Simulation summary

Compound, Symmetry, System, Functional, Remark, Calculated smallest direct gap [eV], experiment
GaAlN2, P3m1, -, r2SCAN+rVV10, -, 3.375, -
AlScN2, I4_1/amd, -0.8% biaxial strain in the (001) plane, GLLB-SC, -, 2.722, -
MoWSe4, -, two-dimensional (2D) nanosheet, HSE06, -, 2.087, -
Hf3TiO8, Amm2, -, r2SCAN, -, 3.323, -
Al3As2Sb, P3m1, -0.75% uniaxial strain along [0001], GW (G0W0@PBE), -, 1.348, -
PbCsClI2, Pmmm, at 1 GPa, HSE06, -, 3.120, -
SrAl2ZrO6, P4/mmm, at 3 GPa, HSE06@PBE, -, 4.341, -
cotunnite (PbCl2), -, +3% biaxial strain in the (001) plane, PBEsol, -, 3.808, "unstrained PbCl2 (orthorhombic, Pnma): band gap 4.86 eV (5 K, from n=1 and n=2 excitons, assumed hydrogenic, exciton series)"
GaAlO3, R32, +1.5% biaxial strain in the (0001) plane, GW (G0W0@PBE), -, 6.007, "GaAlO3 (alloy, R-3c): band gap 6.45 eV (film, XPS energy-loss onset)"
TaN, P6_3mc, on the lattice of WN, LDA (VWN), -, 0.230, -
LaCN2Cl, P2_1/m, "+4.5% biaxial strain in the (001) plane, other dimensions held", optB88-vdW, -, 3.112, -
Cu2InGaS4, I-4, -, RPBE+D3, -, 0.548, -
B2NP, R3m, +1% biaxial strain in the (0001) plane, PBE, -, 1.304, -
WZrBi2O8, C2, -2.4% biaxial strain in the (010) plane, PBEsol, -, 2.032, -
In2NP, P3m1, -, B3LYP, "doubtful: the k-mesh, or the interpolation on it, may be too coarse", 0.457, -
SbAsN2, -, "two-dimensional (2D) nanosheet, +2.25% biaxial strain in its plane", HSE06@PBE, -, 2.598, -